{"formula": "B2 NiMn", "sg": "Pm-3m, #221", "case": "+1.5% uniaxial strain parallel to [111]", "xc": "DFT-r2SCAN", "lowest ω_opt(Γ) (< 0 if imaginary) [cm^-1]": 246.9}
{"formula": "distrontium cuprate", "sg": "Immm, #71", "case": "+1% uniaxial strain parallel to [001]", "xc": "DFT-PBEsol", "lowest ω_opt(Γ) (< 0 if imaginary) [cm^-1]": 117.5}
{"formula": "GaIn3As4", "sg": "Pmn21, #31", "xc": "DFT-r2SCAN", "lowest ω_opt(Γ) (< 0 if imaginary) [cm^-1]": 43.44}
{"formula": "In5Al2P4As3", "sg": "R3m, #160", "xc": "HISS", "lowest ω_opt(Γ) (< 0 if imaginary) [cm^-1]": 32.89}
{"formula": "silver tetracyanoborate", "sg": "P-43m, #215", "case": "-2% uniaxial strain parallel to [001]", "xc": "DFT-r2SCAN", "lowest ω_opt(Γ) (< 0 if imaginary) [cm^-1]": 36.01, "orientationally averaged electronic relative permittivity ε_r,∞": 2.438, "n_avg (long-wavelength limit, mean over directions)": 1.562, "extraordinary minus ordinary refractive index": -0.012}
{"formula": "AuAl", "sg": "P6/mmm", "xc": "DFT-HSE06", "lowest ω_opt(Γ) (< 0 if imaginary) [cm^-1]": -68.15}
{"formula": "TiPt2Cu", "sg": "I4/mmm, #139", "xc": "DFT-r2SCAN", "lowest ω_opt(Γ) (< 0 if imaginary) [cm^-1]": 111.7}
{"formula": "MgAu2S4", "sg": "I41/a, #88", "xc": "DFT-r2SCAN", "lowest ω_opt(Γ) (< 0 if imaginary) [cm^-1]": -28.36}
{"formula": "Cu3NbSe3Te", "sg": "R3m, #160", "xc": "PET-OMAD-S+D3(BJ) (machine-learned potential)", "lowest ω_opt(Γ) (< 0 if imaginary) [cm^-1]": 61.88, "orientation-averaged phonon thermal conductivity at 300 K [W/mK]": 4.981, "in-plane (⊥ c) lattice thermal conductivity at 300 K [W/mK]": 4.956, "phonon thermal conductivity along the c-axis at 300 K [W/mK]": 5.030, "direction-averaged lattice contribution to the thermal conductivity at 300 K with every element isotopically pure [W/mK]": 5.056}
{"formula": "WTaGe2Si2", "sg": "Amm2, #38", "xc": "PET-OMat-S (machine-learned potential)", "lowest ω_opt(Γ) (< 0 if imaginary) [cm^-1]": 115.0}
{"formula": "SnNbGe2", "sg": "Pmc21, #26", "xc": "DFT-PBEsol", "lowest ω_opt(Γ) (< 0 if imaginary) [cm^-1]": 63.36}
{"formula": "VPbO2", "sg": "R-3m", "case": "-1% uniaxial strain along [11-20]", "xc": "DFT-PBEsol", "lowest ω_opt(Γ) (< 0 if imaginary) [cm^-1]": 33.06}
{"formula": "Sr2PdZnN", "sg": "P4/mmm", "xc": "HSE12", "lowest ω_opt(Γ) (< 0 if imaginary) [cm^-1]": 44.70}
{"formula": "NaLiSn2I6", "sg": "R3, #146", "xc": "DFT-HSE06", "lowest ω_opt(Γ) (< 0 if imaginary) [cm^-1]": 30.12}
{"formula": "4H-SnS2", "sg": "P63mc", "case": "+1% biaxial strain in the (0001) plane", "xc": "r2SCAN+D3(BJ)", "lowest ω_opt(Γ) (< 0 if imaginary) [cm^-1]": 27.11, "orientation-averaged phonon thermal conductivity at 300 K [W/mK]": 9.790, "in-plane (⊥ c) lattice thermal conductivity at 300 K [W/mK]": 13.68, "phonon thermal conductivity along the c-axis at 300 K [W/mK]": 2.016, "direction-averaged lattice contribution to the thermal conductivity at 300 K with every element isotopically pure [W/mK]": 9.989, "expt.": "SnS2 (P-3m1): thermal conductivity 3.45 W/(m K) (nanostructure, 16 nm, in the basal plane, 295 K, microfabricated thermoelectric measurement platform)"}
{"formula": "RePd2PtO6", "sg": "Cmmm, #65", "xc": "DFT-HSE06", "remark": "doubtful: it relaxed to a cell whose proportions differ from the given one's by over 8%", "lowest ω_opt(Γ) (< 0 if imaginary) [cm^-1]": -183.8}
{"formula": "Ga3SnCN3", "sg": "Pm, #6", "xc": "DFT-r2SCAN", "lowest ω_opt(Γ) (< 0 if imaginary) [cm^-1]": 113.6}
{"formula": "CsAlC2O6", "sg": "R-3, #148", "xc": "PET-OMat-S (machine-learned potential)", "lowest ω_opt(Γ) (< 0 if imaginary) [cm^-1]": 64.38, "orientation-averaged phonon thermal conductivity at 300 K [W/mK]": 2.898, "in-plane (⊥ c) lattice thermal conductivity at 300 K [W/mK]": 3.584, "phonon thermal conductivity along the c-axis at 300 K [W/mK]": 1.526, "direction-averaged lattice contribution to the thermal conductivity at 300 K with every element isotopically pure [W/mK]": 2.903}
{"formula": "Ti4S2Se5Te", "sg": "P3m1, #156", "xc": "rVV10", "lowest ω_opt(Γ) (< 0 if imaginary) [cm^-1]": 19.33}
{"formula": "Hf2Mn3Fe", "sg": "R-3m, #166", "xc": "SevenNet-l3i5 (machine-learned potential)", "lowest ω_opt(Γ) (< 0 if imaginary) [cm^-1]": 98.68}
{"formula": "SrPd2SiAs", "sg": "I4mm, #107", "case": "fixed SrPd2SiP cell", "xc": "SevenNet-0 (machine-learned potential)", "lowest ω_opt(Γ) (< 0 if imaginary) [cm^-1]": 59.48}
{"formula": "Sc3Ni2Zn", "sg": "P4/mmm, #123", "case": "fixed Sc3Pd2Zn cell", "xc": "PET-OMat-S (machine-learned potential)", "lowest ω_opt(Γ) (< 0 if imaginary) [cm^-1]": 73.12}
{"formula": "ZrAgAl", "sg": "P-6m2, #187", "case": "-1.5% uniaxial strain parallel to [0001]", "xc": "SOGGA", "lowest ω_opt(Γ) (< 0 if imaginary) [cm^-1]": 110.1}
{"formula": "calcium indate", "sg": "Fd-3m, #227", "case": "biaxial ε_∥ = -2.4%, (001) plane", "xc": "DFT-HSE06", "lowest ω_opt(Γ) (< 0 if imaginary) [cm^-1]": 92.03}
{"formula": "VNb3C2P2", "sg": "P3m1, #156", "xc": "PET-MAD-S 1.6 (machine-learned potential)", "lowest ω_opt(Γ) (< 0 if imaginary) [cm^-1]": 122.7}
{"formula": "Ta7Pt", "sg": "I4/mmm, #139", "xc": "DFT-HSE06", "lowest ω_opt(Γ) (< 0 if imaginary) [cm^-1]": 98.74}
{"formula": "Ba2AgP", "sg": "R-3m, #166", "xc": "DFT-PBEsol", "lowest ω_opt(Γ) (< 0 if imaginary) [cm^-1]": 57.05}
{"formula": "ZrRuCoGa", "sg": "F-43m", "xc": "PET-OMat-S (machine-learned potential)", "lowest ω_opt(Γ) (< 0 if imaginary) [cm^-1]": 181.3}
{"formula": "Ba3Lu2S6", "sg": "I4/mmm, #139", "xc": "DFT-r2SCAN", "lowest ω_opt(Γ) (< 0 if imaginary) [cm^-1]": 33.14, "orientationally averaged electronic relative permittivity ε_r,∞": 4.841, "n_avg (long-wavelength limit, mean over directions)": 2.200}
{"formula": "CuAl2AsS2", "sg": "I-4m2, #119", "xc": "PET-OMAD-S (machine-learned potential)", "lowest ω_opt(Γ) (< 0 if imaginary) [cm^-1]": 74.39}
{"formula": "RhNi3Zn4", "sg": "P4/mmm, #123", "xc": "PET-OMat-S (machine-learned potential)", "lowest ω_opt(Γ) (< 0 if imaginary) [cm^-1]": 65.46}
{"formula": "Ba3Sc3Ge2SbO14", "sg": "P321, #150", "xc": "DFT-PBEsol", "lowest ω_opt(Γ) (< 0 if imaginary) [cm^-1]": -73.88, "orientationally averaged electronic relative permittivity ε_r,∞": 3.671, "n_avg (long-wavelength limit, mean over directions)": 1.916, "extraordinary minus ordinary refractive index": 0.026}